DFT results

- Bi<sub>3</sub>SbSe<sub>4</sub>Cl<sub>4</sub> [Cm]: DFT (LDA) average volume per atom 27.6 A^3/atom
- PdAgF<sub>4</sub> [C2/m], (100)-oriented surface, film 10.7 angstroms in thickness: PBEsol+DMFT largest persistent d-electron local moment in the paramagnet 1.598 μB, largest instantaneous d-electron local moment 1.724 μB
- SrSnGe [P3m1]: DFT-HSE06 calculated energy gap between occupied and unoccupied states 0.000 eV
- HfZrTa<sub>2</sub>Se<sub>8</sub> [Cm], I<sub>Se</sub> (site 6 of 8), 1-in-16 replacement: HSE12s density of states within about 0.4 eV of the Fermi energy 0.287 states/eV per atom
- Pd<sub>2</sub>AsTe [P-6m2]: HSEsol density of states within about 0.2 eV of the Fermi energy 0.455 states/eV per atom
- cadmium sulfide [P4<sub>2</sub>/mnm], (001)-oriented surface, film 10.4 angstroms in thickness: DFT-HSE06 valence band maximum below the vacuum level 6.45 eV; vs expt.: CdS (P63mc): ionisation energy = 7.21 eV
- Pt<sub>2</sub>NiCuAl<sub>6</sub> [Cm]: SevenNet-0 (machine-learned potential) average volume per atom 15.4 A^3/atom
- CuHg<sub>2</sub>BSe<sub>4</sub> [I-4], Ga<sub>B</sub>, 1-in-5 replacement: DFT-r2SCAN substitution energy -1.46 eV
- Hf<sub>2</sub>MoO<sub>6</sub> [P-1], vanadium atom occupying a Mo lattice site, 1-in-4 replacement: DFT-PBEsol a-axis length 3.272 Å, unit-cell edge length b 4.055 Å, c lattice constant 7.823 Å, doped-site bond distance d<sub>avg</sub>, averaged over the 6 nearest neighbours 1.994 Å, relative change in volume per atom -0.876 %
- Li2GeZrSe4 [P2/m], point defect Sb_Se (next to 1 Ge, 3 Li and 2 Zr), site fraction 1/16: DFT-r2SCAN a-axis length 6.772 Å, unit-cell edge length b 3.901 Å, c lattice constant 6.859 Å, doped-site bond distance d<sub>avg</sub>, averaged over the 6 nearest neighbours 2.846 Å, relative change in volume per atom 1.093 %
- Mg<sub>2</sub>Cd<sub>5</sub>Se<sub>2</sub>Te<sub>5</sub> [Cm], V<sub>Se</sub><sup>×</sup> (next to 1 Cd and 3 Mg), cell size N<sub>atoms</sub> = 42: LAK calculated maximum bandgap in the neighbourhood of the Fermi energy 1.525 eV, calculated energy gap between occupied and unoccupied states 1.525 eV
- Y2Pt5Si2 [P4/mmm]: HSEsol density of states within about 0.4 eV of the Fermi energy 0.308 states/eV per atom
- Au<sub>2</sub>InSn [Pmmn], (100)-oriented surface, film 4.2 angstroms in thickness: HSEsol calculated E<sub>gap</sub> 0.00 eV
- Mg<sub>3</sub>La<sub>2</sub>Zn<sub>3</sub> [R3m]: DFT-PBEsol average volume per atom 22.2 A^3/atom
- potassium uranate [Cmmm], Nb<sub>U</sub>, dopant: Nb, 12.5%: DFT-PBEsol a-axis length 7.889 Å, unit-cell edge length b 10.61 Å, c lattice constant 3.471 Å, doped-site bond distance d<sub>avg</sub>, averaged over the 6 nearest neighbours 2.023 Å, relative change in volume per atom -1.041 %
- NbIr<sub>5</sub>Ga<sub>4</sub> [P4/mmm], (110)-oriented surface, film 6.2 angstroms in thickness: DFT-HSE06 (remark: doubtful) density of states within about 0.2 eV of the Fermi energy 0.549 states/eV per atom
- Zr<sub>2</sub>TiSn<sub>2</sub>Se<sub>10</sub> [P3m1], V<sub>Se</sub><sup>×</sup> (site 7 of 10), 45 atoms per supercell, pure elements as reference: DFT-r2SCAN (remark: doubtful: it includes the strain energy of another functional's geometry) E<sub>form</sub> 1.36 eV
- Fe8Al2Si [C2/m], (001) surface, 10.6 Å film: DFT-HSE06 density of states within about 0.2 eV of the Fermi energy 0.269 states/eV per atom, spin polarization around the Fermi energy -6.58 %, maximum local spin moment 3.111 μB
- Y<sub>5</sub>Cu<sub>4</sub>Al [P4/mmm], (101)-oriented surface, film 10.1 angstroms in thickness: optB88-vdW (remark: doubtful) density of states within about 0.2 eV of the Fermi energy 0.940 states/eV per atom
- ScAgGe [P-6m2]: DFT-r2SCAN formation energy -0.50 eV/atom
- zircon-type holmium orthovanadate: DFT-r2SCAN average volume per atom 13.2 A^3/atom; vs expt.: volume = 12.98 Å³/atom (diffraction)
- VPd3Te8 [C2/m]: DFT-r2SCAN (remark: not the ground state) density of states within about 0.4 eV of the Fermi energy 0.517 states/eV per atom, spin polarization around the Fermi energy 22.55 %, maximum local spin moment 2.088 μB
- BaMg<sub>2</sub>AuAg [I4mm], (100)-oriented surface, film 8.9 angstroms in thickness: DFT-PBEsol electron work function 3.33 eV
- TiBrI2 [Amm2], Hf substituting for Ti, 1 in 8: HSE06+D3(BJ) calculated energy gap between occupied and unoccupied states 1.049 eV
- Rh<sub>2</sub>CuSi [P4/mmm], Ga<sub>Si</sub>, 1-in-8 replacement: DFT-HSE06 density of states within about 0.4 eV of the Fermi energy 0.310 states/eV per atom
- In<sub>3</sub>GaP<sub>2</sub>As<sub>2</sub> [Fmm2]: DFT-r2SCAN a-axis length 8.321 Å, unit-cell edge length b 8.355 Å, c lattice constant 11.77 Å
- Hf<sub>4</sub>MoPd [P4/mmm], (101)-oriented surface, film 9.4 angstroms in thickness: DFT-r2SCAN density of states within about 0.2 eV of the Fermi energy 1.200 states/eV per atom
- Rb<sub>2</sub>NaIrBr<sub>6</sub> [P-3m1], (11-20)-oriented surface, film 11.0 angstroms in thickness: DFT-HSE06 mean nearest-neighbour distance 2.723 Å, slab thickness between the outermost nuclei 10.90 Å, shortest interatomic distance d<sub>min</sub> 2.492 Å
- ScTiPt [P-62m]: r2SCAN+D3(BJ) formation energy -0.94 eV/atom
- manganese phosphorus trisulfide [C2/m], Co<sub>Mn</sub>, 1-in-6 replacement: rev-vdW-DF2 calculated maximum bandgap in the neighbourhood of the Fermi energy 0.616 eV, calculated energy gap between occupied and unoccupied states 0.000 eV; vs expt.: undoped MnPS3 (monoclinic, C2/m): optical gap = 3.0 eV
- YAuCuSi<sub>2</sub>, (100) slab, about 10 Å thick, with palladium in place of the outermost gold: HISS calculated E<sub>gap</sub> 0.00 eV
- Ga<sub>6</sub>P<sub>5</sub>As [P-4m2], S<sub>P</sub> (site 3 of 3), 1-in-20 replacement: DFT-HSE06 calculated maximum bandgap in the neighbourhood of the Fermi energy 1.759 eV, calculated energy gap between occupied and unoccupied states 0.000 eV